cubic CoWTaTi in F-43m, no. 216 by PBEsol (remark: without LO-TO splitting) → top optical phonon 257 cm-1
cubic Pt4NdBa in F-43m, no. 216 by MACE-MPA-0 (machine-learned potential) (remark: without LO-TO splitting) → top optical phonon 181 cm-1
tetragonal Au3PS4 in I-42m, no. 121 by PET-OMat-S (machine-learned potential) (remark: without LO-TO splitting) → top optical phonon 394 cm-1
orthorhombic NiPtCo2 in Pmmm, no. 47 by PBEsol (remark: without LO-TO splitting) → top optical phonon 255 cm-1
rhombohedral BiCu3 in R-3m, no. 166 by PET-OMAD-S (machine-learned potential) (remark: without LO-TO splitting) → top optical phonon 245 cm-1
Fe4Ni8In3Ga in Pm-3m by MACE-MPA-0 (machine-learned potential) (remark: without LO-TO splitting) → top optical phonon 234 cm-1
Ba2ZrSnO6 in P4/mmm by rigid-ion Morse (force field) (remark: without LO-TO splitting) → top optical phonon 846 cm-1
triclinic C34H42N6NiS4 in P-1, no. 2, at 1 GPa by r2SCAN+D3(BJ) (remark: without LO-TO splitting) → top optical phonon 3237 cm-1
monoclinic GdKSeS in P2/m, no. 10 by HSE06 (remark: without LO-TO splitting) → top optical phonon 242 cm-1
monoclinic AuAgMo16 in C2/m, no. 12 by PBEsol (remark: without LO-TO splitting) → top optical phonon 263 cm-1
C8O4Te2 in Pnnm by rVV10 (remark: without LO-TO splitting) → top optical phonon 1739 cm-1
tetragonal GaRh5P in P4/mmm, no. 123 by MACE-MPA-0 (machine-learned potential) (remark: without LO-TO splitting) → top optical phonon 316 cm-1
hexagonal Nb5Ge in P-62m, no. 189 by MACE-MPA-0 (machine-learned potential) (remark: without LO-TO splitting) → top optical phonon 192 cm-1
tetragonal PdFeCaGe2 in I-4m2, no. 119 by PET-OMat-S (machine-learned potential) (remark: not the ground state; without LO-TO splitting) → top optical phonon 253 cm-1
hexagonal HfCsCl3 in P63/mmc, no. 194 by MACE-MPA-0 (machine-learned potential) (remark: without LO-TO splitting) → top optical phonon 235 cm-1
rhombohedral Sb3S4 in R-3m, no. 166 by LDA (remark: without LO-TO splitting) → top optical phonon 251 cm-1
Zr2Ti2BiSb in I4mm by PBEsol (remark: without LO-TO splitting) → top optical phonon 295 cm-1
hexagonal Sn2In3RhLa3 in P-62m, no. 189 by PET-MAD-S 1.6 (machine-learned potential) (remark: without LO-TO splitting) → top optical phonon 133 cm-1
tetragonal HgLi2SiSe4 in I-42m, no. 121 by vdW-DF2 (remark: without LO-TO splitting) → top optical phonon 381 cm-1
monoclinic Ni6Co3Fe5 in Cm, no. 8 by PET-OMat-S (machine-learned potential) (remark: without LO-TO splitting) → top optical phonon 289 cm-1
tetragonal CHN, at 1 GPa by HSE06+D3 (remark: without LO-TO splitting) → top optical phonon 3203 cm-1
monoclinic SnNaF2Br in P21/m, no. 11 by PET-MAD-S 1.6 (machine-learned potential) (remark: without LO-TO splitting) → top optical phonon 415 cm-1
hexagonal LuKTe2 in P63/mmc, no. 194 by BEEF-vdW (remark: without LO-TO splitting) → top optical phonon 158 cm-1
tetragonal SbGaO2S in P4mm, no. 99 by MACE-MPA-0 (machine-learned potential) (remark: without LO-TO splitting) → top optical phonon 466 cm-1
PbTe in P63/mmc by MACE-MPA-0 (machine-learned potential) (remark: without LO-TO splitting) → top optical phonon 85 cm-1; vs experiment: PbTe (Fm-3m): highest zone-centre phonon 31.7 cm⁻¹ (a transverse optical mode, at 300 K)
6H-Ta2Ba4O9 in P63/m, no. 176, +2.4% uniaxial strain along [1-100], other dimensions held by r2SCAN (remark: without LO-TO splitting) → top optical phonon 788 cm-1
tetragonal SnTa8 in I4/mmm, no. 139 by PET-OMat-S (machine-learned potential) (remark: without LO-TO splitting) → top optical phonon 167 cm-1
monoclinic C7H3F2N in P21/m, no. 11, at 3 GPa by r2SCAN+D3(BJ) (remark: without LO-TO splitting) → top optical phonon 3281 cm-1
tetragonal GaCuPd2 in P4/mmm, no. 123, +1.6% biaxial strain in the (001) plane, other dimensions held by PET-OMat-S (machine-learned potential) (remark: without LO-TO splitting) → top optical phonon 198 cm-1
cubic Pd4AuY in F-43m, no. 216 by PBEsol (remark: without LO-TO splitting) → top optical phonon 312 cm-1
orthorhombic Al3Ga2Sc3N8 in Cmm2, no. 35 by PET-OMAD-S (machine-learned potential) (remark: without LO-TO splitting) → top optical phonon 735 cm-1
SrLaPt2P2 in P-3m1 by PBEsol (remark: without LO-TO splitting) → top optical phonon 313 cm-1